compound	space group	functional	remark	calculated band gap [eV]	experiment
TaV2W2Si10	P6222	r2SCAN meta-GGA	-	0.00	-
Sc2(CN2)3	R-3c	DD-RSH-CAM	-	5.98	-
Er2Hf2O7	Fd-3m	HSE06 hybrid DFT	4f levels left out	4.44	-
ordered Cd0.5Zn0.5Se	P-4m2	HSE06 hybrid DFT	-	1.84	Cd0.5Zn0.5Se (alloy, F-43m): band gap 2.1 eV (experimental value quoted from Adachi's 2009 compilation)
ordered Hg0.2Zn0.8S	R3m	r2SCAN+rVV10	-	1.31	-
Y2ZrO5	Pnma	HSE06 hybrid DFT	-	4.71	-
Cs2HgI4	P21/m	HSE06 hybrid DFT	-	2.82	-
TlAc3O6	Cmc21	HSE06 hybrid DFT	-	2.93	-